First-principles data

Crystal & Symmetry & System & lab value & Method & Remark & Volume per atom [Å³/atom] \\
\hline
monoclinic PtBa4SI2 & P2/m & - & - & PBEsol & - & 36.9 \\
Li2InNiF8 & Cmmm & at 9 GPa & - & HSE06 & - & 10.1 \\
hexagonal Ga4Rh2Zr3 & P-6 & at 4 GPa & - & rVV10 & - & 17.3 \\
cubic Co4LuNaO8 & F-43m & - & - & CHGNet 0.3.0 (machine-learned potential) & - & 10.8 \\
wurtzite mercury selenide & - & - & HgSe (F-43m): volume 28.15 Å³/atom (diffraction) & LDA & - & 28.2 \\
tetragonal PbO (lead(II) oxide) & P4/nmm & - & volume 19.63 Å³/atom (78 K, diffraction) & rev-vdW-DF2 & - & 18.8 \\
monoclinic GaBi2S4Cl & C2/m & at 1.5 GPa & - & PBEsol & doubtful: it relaxed to a cell whose proportions differ from the given one's by over 8% & 21.0 \\
tetragonal Ga3Ni4Ti & I4/mmm & - & - & MACE-MPA-0 (machine-learned potential) & - & 12.6 \\
trigonal Al4NPAs2 & P3m1 & at 2 GPa & - & PET-OMat-S (machine-learned potential) & - & 18.9 \\
rhombohedral CsScSe2 & R-3m & - & - & HSE06 & - & 29.2 \\
monoclinic SnAlPd2 & P21/c & uniaxial [001] strain of -0.8% & - & HSE06 & - & 17.2 \\
ScAgLiAl & F-43m & - & - & PBEsol & - & 16.5 \\
tetragonal RhTa4 & I4/m & - & - & HSE06 & - & 17.1 \\
monoclinic HgAg2SiSe3Te & Cm & (010)-plane biaxial strain: -0.75% & - & r2SCAN & - & 27.0 \\
monoclinic Sn4Cu2NbZr & Cm & at 16 GPa & - & r2SCAN & - & 17.3 \\
triclinic AlInCu2S2Se2 & P1 & at 6 GPa & - & PET-OMAD-S+D3(BJ) (machine-learned potential) & - & 19.0 \\
trigonal Sn4HfS4Se6 & P3m1 & - & - & optPBE-vdW & - & 26.2 \\
rhombohedral S & R-3 & - & volume 24.10 Å³/atom (diffraction) & optPBE-vdW & - & 25.1 \\
CoNi5 & P2/m & +1% biaxial strain in the (100) plane & - & PBEsol & - & 10.5 \\
monoclinic Al2GaTe3 & C2/m & - & - & SevenNet-0+D3(BJ) (machine-learned potential) & - & 29.9 \\
trigonal Cd3Pb3SSe5 & P3m1 & - & - & HSE06 & - & 25.5 \\
rhombohedral ordered Hf0.5Zr0.5N & R-3m & - & - & PET-MAD-S 1.6 (machine-learned potential) & - & 11.9 \\
Au6Ag5 & Immm & - & - & PBEsol & - & 17.7 \\
orthorhombic Li2MgSiS4 & Aem2 & - & - & PET-MAD-S 1.6 (machine-learned potential) & - & 20.5 \\
cubic Pt7Co & Fm-3m & - & - & MS0 & doubtful: the cell isn't fully relaxed & 14.4 \\
monoclinic Zr5NbN5 & C2/m & - & - & PET-OMAD-S (machine-learned potential) & - & 12.6 \\
monoclinic Be3Hg2Se3Te2 & Cm & - & - & PBEsol & - & 23.2 \\
CeFeSi & P4/nmm & +0.75% biaxial strain in the (001) plane & - & PBEsol & - & 17.6 \\
orthorhombic InMoO4 & Cmmm & - & - & MACE-MPA-0 (machine-learned potential) & - & 12.7 \\
orthorhombic SnPbS2 & Amm2 & - & - & r2SCAN+rVV10 & - & 24.7 \\
rhombohedral Al4CdSb4Se & R3m & - & - & r2SCAN & - & 29.4 \\
SrCuMnGe2 & C2 & - & - & PBEsol & not the ground state & 18.2 \\